Simulation summary

* V5B2Si (I4/mcm): r2SCAN meta-GGA lattice constant a 5.758 Å, lattice constant c 10.71 Å, density 5.696 g/cm³, mean distance to the nearest neighbour 2.177 Å; vs experimental value: a = 5.81, c = 10.79 Å (T2, X-ray powder diffraction)
* hexagonal TbYAl4 (P6/mmm), under biaxial strain of -2.4% in the (11-20) plane: DFT (PBEsol) lattice constant a 4.454 Å, lattice constant c 6.756 Å, density 5.001 g/cm³, mean distance to the nearest neighbour 2.724 Å, shortest distance from Tb to its first shell of neighbours 3.045 Å, longest distance from Tb to its first shell of neighbours 3.378 Å
* monoclinic Ta3Nb3As2P4 (Cm), under biaxial strain of -1% in the (001) plane: DFT (PBE) lattice constant a 11.90 Å, lattice constant b 3.330 Å, lattice constant c 10.30 Å, density 9.293 g/cm³, mean distance to the nearest neighbour 2.542 Å, shortest distance from P to its first shell of neighbours 2.512 Å
* orthorhombic NaTa3O8 (Pmmn), [010] axis strained uniaxially by +1.2%: DFT (PBEsol) lattice constant a 3.792 Å, lattice constant b 8.870 Å, lattice constant c 10.24 Å, density 6.691 g/cm³, mean distance to the nearest neighbour 1.905 Å, shortest distance from Ta to its first shell of neighbours 1.772 Å
* Ga6PN5 (P31m), +1.5% biaxial strain in the (0001) plane: DFT (PBEsol) lattice constant a 5.786 Å, lattice constant c 5.327 Å, density 5.584 g/cm³, mean distance to the nearest neighbour 1.995 Å, shortest distance from P to its first shell of neighbours 2.289 Å, longest distance from P to its first shell of neighbours 2.302 Å
* beta-K2Hg3Ge2S8, [100] axis strained uniaxially by -1.5%: DFT (PBEsol) lattice constant a 9.472 Å, lattice constant b 8.450 Å, lattice constant c 9.686 Å, density 4.648 g/cm³, mean distance to the nearest neighbour 2.383 Å, shortest distance from S to its first shell of neighbours 2.185 Å; vs experimental value: K2Hg3Ge2S8 (C2): a = 9.595, b = 8.361, c = 9.664 Å (single crystal, 293 K, single-crystal X-ray diffraction, on the paper's own axes); unstrained K2Hg3Ge2S8 (α, orthorhombic, Aea2): density = 4.674 g/cm³ (X-ray density)
* α-NaS (P-62m), at 1 GPa: DFT (PBE) lattice constant a 7.583 Å, lattice constant c 5.322 Å, density 2.070 g/cm³, mean distance to the nearest neighbour 2.507 Å, shortest distance from S to its first shell of neighbours 2.131 Å, longest distance from S to its first shell of neighbours 2.151 Å; vs experimental value: NaS (α, Na2O2 type, P-62m) at ambient pressure: a = 7.629, c = 5.394 Å (X-ray diffraction), density = 2.01 g/cm³
* monoclinic NaH4BO4 (P21/c): PBE+D3(BJ) lattice constant a 6.140 Å, lattice constant b 10.25 Å, lattice constant c 5.903 Å, density 1.975 g/cm³, mean distance to the nearest neighbour 1.169 Å, β of the conventional cell 112.8 °; vs experimental value: a = 6.143 Å (X-ray diffraction, on the paper's own axes); NaH4BO4 (P-1): density = 1.909 g/cm³ (printed as specific gravity)
* WMo3S8, 2D sheet: r2SCAN meta-GGA lattice constant a 3.183 Å, lattice constant b 11.03 Å, mean distance to the nearest neighbour 2.405 Å, height between the outermost atoms 3.112 Å, shortest distance from W to its first shell of neighbours 2.402 Å, longest distance from W to its first shell of neighbours 2.408 Å
* hexagonal Mn5Si3 (P63/mcm), under biaxial strain of +1.5% in the (0001) plane: DFT (PBEsol) lattice constant a 6.762 Å, lattice constant c 4.488 Å, density 6.707 g/cm³, mean distance to the nearest neighbour 2.297 Å, shortest distance from Si to its first shell of neighbours 2.315 Å, longest distance from Si to its first shell of neighbours 2.675 Å; vs experimental value: unstrained Mn5Si3 (Mn5Si3 type, P63/mcm): a = 6.91, c = 4.814 Å; unstrained Mn5Si3 (hexagonal, P63/mcm): density = 6.02 g/cm³ (theoretical density)
* hexagonal Mn2Se3O9 (P63/m): PBE+U lattice constant a 8.252 Å, lattice constant c 7.668 Å
* monoclinic CdZn3Te4 (Cm), under biaxial strain of -1.5% in the (001) plane: DFT (PBEsol) lattice constant a 14.26 Å, lattice constant b 4.293 Å, lattice constant c 7.666 Å, density 5.867 g/cm³, mean distance to the nearest neighbour 2.631 Å, shortest distance from Cd to its first shell of neighbours 2.765 Å